Calculations on orthorhombic Al3GaSb2Bi2 (Fmm2, orthorhombic) with PBEsol (remark: without LO-TO splitting) yield a maximum zone-center phonon frequency (no LO-TO splitting) of 313 cm-1.
With r2SCAN+rVV10+SOC, we obtain for B4NP2As (Pmm2) an E_form of -0.21 eV per atom.
With r2SCAN, we obtain for BaSr3Mg2As4 (Cm) (+1.5% uniaxial strain along [001]) an εs of 14.8.
With PBEsol, we obtain for tetragonal Ta2ZrNbSi2 (I4mm, tetragonal) a volume per atom of 17.1 Å3/atom.
With SOGGA11, we obtain for Li2AlBSe4 (I-4) a calculated electronic band gap of 2.72 eV.
With PBEsol, we obtain for orthorhombic SnGa2Sr3Si (Imm2, orthorhombic) a frequency of the lowest Γ-point optical mode (negative values denote imaginary frequencies) of 57.23 cm-1.
With HISS, we obtain for hexagonal AlNb3C2 (P63/mmc, hexagonal) a calculated electronic band gap of 0.00 eV.
Calculations on orthorhombic SrB2O4 (Cccm, orthorhombic) with SevenNet-l3i5 (machine-learned potential) (remark: without LO-TO splitting) yield a maximum zone-center phonon frequency (no LO-TO splitting) of 1145 cm-1.
With PBEsol, we obtain for trigonal Pt2Au (P-3m1, trigonal) (remark: without LO-TO splitting) a maximum zone-center phonon frequency (no LO-TO splitting) of 160 cm-1.
With HSEsol, we obtain for tetragonal Co2IrNb (P4/mmm, tetragonal) (biaxially strained by +0.8% in the (110) plane) an electronic DOS in a window of about ±0.2 eV centered on the Fermi energy of 0.308 states/eV per atom, a mean carrier speed at the Fermi energy of 5.482 10⁵ m/s, a strain energy Es of 3.111 meV atom⁻¹ and a half-trace of the in-plane stress tensor (compression negative) of 5.009 GPa.
Calculations on Ta2Pd (I4/mmm) with PBEsol (remark: doubtful: the cell is unstable against strain in DFT) yield an elastic tensor component C11 of 335.7 GPa, an elastic tensor component C12 of 152.1 GPa, an elastic tensor component C13 of 160.9 GPa, an elastic tensor component C33 of 362.4 GPa and an elastic tensor component C44 of 73.77 GPa.
With HSE12s+SOC, we obtain for LaNi2Mg (R-3m) (on the lattice of LaNi2In) a calculated electronic band gap of 0.00 eV.
Calculations on orthorhombic SiS2 (+1.5% [100] uniaxial strain) with r2SCAN+D3(BJ) yield a volume per atom of 24.3 Å3/atom. In experiments on unstrained SiS2 (Ibam), the volume is 24.65 Å³/atom (diffraction).
Calculations on rhombohedral ordered Sn2.5Si1.5C (R3m, rhombohedral) with PBEsol yield an E_form of 0.77 eV per atom.
Calculations on TiCrRu6 (P4/mmm) with rMS-RPBEl yield an E_form of -0.03 eV per atom.
Calculations on cubic Ir7Ru (Fm-3m, cubic) with LDA (remark: doubtful) yield an electronic DOS in a window of about ±0.2 eV centered on the Fermi energy of 0.947 states/eV per atom.
Calculations on orthorhombic ordered AlP0.75Sb0.25 (Amm2, orthorhombic) (-1.2% [100] uniaxial strain) with r2SCAN yield a strain energy Es of 1.266 meV atom⁻¹ and a uniaxial stress (+ tensile, − compressive) of -1.500 GPa.
With r2SCAN+D3(BJ)-ATM, we obtain for SrCa3Te3S (Amm2) an εs of 12.5.
Calculations on Sc6Co3IrSn2 (I4mm) with r2SCAN (remark: doubtful: it relaxed to a cell whose proportions differ from the given one's by over 8%) yield an E_mix (ref. Sc3Ir2Sn and Sc3Co2Sn, both P4/mmm) of -5.837 meV atom⁻¹, a polycrystalline Poisson's ratio ν (Hill average) of 0.277, a polycrystalline P-wave velocity of 5.033 km s⁻¹, a transverse sound velocity vt of the polycrystalline aggregate of 2.796 km s⁻¹ and a Debye temperature from elastic wave velocities of 352.6 K.
With PET-MAD-S 1.6 (machine-learned potential), we obtain for tetragonal GaAlFe6Si4 (I4/mmm, tetragonal) (+1.5% [001] uniaxial strain) a volume per atom of 10.7 Å3/atom.
Calculations on B2 FeCo (biaxially strained by -1% in the (111) plane) with mTASK yield a total magnetic moment per atom of 2.47 μ_B/atom. Measurements on unstrained FeCo (Pm-3m) find a saturation moment per atom of 2.42 μB (ordered alloy).
Calculations on trigonal Li2CaS2 (P-3m1, trigonal) with mBEEF (remark: doubtful: it includes the strain energy of another functional's geometry) yield an E_form of -1.88 eV per atom.
With optPBE-vdW, we obtain for orthorhombic Ni2Ir2WMo3 (Fmm2, orthorhombic) a volume per atom of 14.4 Å3/atom.
Calculations on monoclinic Mg3SSeTe (Cm, monoclinic) with PBEsol yield an E_form of -1.13 eV per atom.